[Stillinger-Weber (force field)] zinc-blende CdTe in F-43m, -1% biaxial strain in the (110) plane: cell volume per atom = 34 Å³/atom [measured: unstrained CdTe (F-43m): volume 34.01 Å³/atom (diffraction)]
[DFT-PBE] 2H-silicon carbide in P6_3mc, +3% (0001) biaxial strain: strain energy per atom = 31.71 meV per atom, average in-plane stress (tensile positive) = 15.45 GPa
[DFT-PBEsol] ScAlN2 in P-4m2, +0.75% (100) biaxial strain: lowest Γ-point phonon frequency excluding acoustic modes (imaginary reported as negative) = 264.7 cm⁻¹, κ_l,avg (300 K) = 80.39 W m-1 K-1, in-plane (⊥ c) lattice thermal conductivity at room temperature = 92.83 W m-1 K-1, c-axis κ_lat at room temperature = 55.50 W m-1 K-1, average κ_L at room temperature (isotopically pure) = 80.44 W m-1 K-1
[DFT-PBEsol] HfMoN in P3m1: mean ρ_0 × λ over crystal directions = 14.27 10⁻¹⁶ Ω m², product of resistivity and electron mean free path in the ab plane = 14.20 10⁻¹⁶ Ω m², c-axis resistivity scaling figure of merit (ρ_0λ) = 14.40 10⁻¹⁶ Ω m², Poisson's ratio (Hill) = 0.273, polycrystalline longitudinal sound velocity = 5.880 km/s, polycrystalline shear wave velocity = 3.287 km/s
[DFT-PBEsol] CaCd2As2 in P-3m1, on the lattice of CaCd2Sb2: average nearest-neighbor distance = 2.909 Å, ⟨d⟩ from the As site to its 7 NNs = 3.019 Å
[DFT-PBEsol] InGaN2 in R3m: C33 = 318.3 GPa, C44 = 59.15 GPa, Poisson's ratio (Hill) = 0.304, Vickers hardness (empirical model) = 10.58 GPa, polycrystalline longitudinal sound velocity = 6.138 km/s, polycrystalline shear wave velocity = 3.256 km/s
[DFT-PBE] NiAs-type IrSn in P63/mmc, -0.8% biaxial strain in the (0001) plane: electronic DOS in a window of about ±0.2 eV centered on the Fermi energy = 0.390 states/eV per atom, ⟨v_F⟩ = 7.995 10⁵ m/s, strain energy per atom = 1.930 meV per atom, average in-plane stress (tensile positive) = -1.895 GPa
[DFT-r2SCAN] B2 RuGa in Pm-3m: electron-phonon mass enhancement parameter λ = 0.507, mean free path of electrons at room temperature = 5.905 nm
[DFT-PBEsol] AlWC2 in P-6m2 (remark: without LO-TO splitting): highest Γ-point phonon frequency = 722 cm⁻¹
[DFT-r2SCAN] HfZrBSi in P4/mmm: electronic DOS in a window of about ±0.2 eV centered on the Fermi energy = 0.373 states/eV per atom, ⟨v_F⟩ = 7.181 10⁵ m/s, Hill shear modulus = 74.77 GPa, Young's modulus E in the Hill approximation = 189.9 GPa, C11 = 228.6 GPa, C12 = 140.1 GPa
[PET-OMAD-S (machine-learned potential)] TiAl2 in Cmcm: Hill shear modulus = 64.19 GPa, Young's modulus E in the Hill approximation = 158.1 GPa, Poisson's ratio (Hill) = 0.232, polycrystalline longitudinal sound velocity = 7.178 km/s, polycrystalline shear wave velocity = 4.243 km/s, Debye temperature from elastic constants = 557.6 K
[PBE+D4] NaTl-type LiZn in Fd-3m: cell volume per atom = 14 Å³/atom [measured: volume 15.14 Å³/atom (diffraction)]
[DFT (LDA)] CdPbS2 in P-4m2, on the lattice of CdHgS2: electron band mass = 0.43 m_0
[GW (G₀W₀@PBEsol)] rock-salt barium telluride: calculated smallest direct gap = 3.011 eV
[DFT-PBEsol] delafossite CuInO2 in R-3m: cell volume per atom = 14 Å³/atom [measured: volume 13.60 Å³/atom (diffraction)]
[DFT-PBEsol] purple plague (AuAl2) in Fm-3m, -1% (001) biaxial strain: calculated bandgap energy = 0.0 eV [measured: unstrained AuAl2 (Fm-3m): band gap 0 eV (a metal, no gap)]